DFT results

Crystal & Symmetry & System & measured & Method & Remark & Computed smallest direct gap [eV] \\
\hline
Rb2CdPb & Cmcm & - & - & PBEsol & doubtful: the gap is so narrow that the bands may be crossed or inverted & 0.294 \\
Cs2LiBiI6 & Fm-3m & - & - & WC & - & 2.116 \\
Be4CdSSe4 & #160 & - & - & r2SCAN & - & 1.856 \\
SrPb3Po4 & Pm-3m & - & - & B1WC & - & 1.069 \\
CdPb4S3Se2 & #160 & +1.5% biaxial strain in the (11-20) plane, other dimensions held & - & r2SCAN & - & 0.919 \\
C10H6F6N2O2 & #2 & at 2 GPa & - & revM11 & - & 9.272 \\
SnSi5N8 & #82 & on the lattice of GeSi5N8 & - & evGW0@r2SCAN & - & 5.993 \\
CuAuK4AsP & #8 & at 1 GPa & - & HSE12 & - & 2.048 \\
InAgSe2 & #84 & - & InAgSe2 (I-42d): band gap 1.2 eV (powder, optical band gap) & r2SCAN0 & - & 4.436 \\
MgCd3S3Se & Pmmm & - & - & HSE06 & - & 0.991 \\
trirutile Ta2MgO6 & - & +3% uniaxial strain along [110] & Ta2MgO6 (P42/mnm): optical gap 4.28 eV (at an unstated temperature, from the absorption edge in transmission, on a single crystal) & PBEsol & - & 2.882 \\
CF2OS & P21/c & -2.25% biaxial strain in the (010) plane & - & r2SCANh & - & 4.645 \\
Sn2MgO3 & Pmn21 & - & - & r2SCAN & - & 1.762 \\
HfSc2MgO6 & #187 & - & - & vdW-DF3-opt1 & - & 0.887 \\
C22H12Se4 & #2 & - & - & r2SCAN+D3(BJ) & - & 1.758 \\
C3H5N3O8 & Cmc21 & - & - & HSE06+D3(BJ) & - & 5.642 \\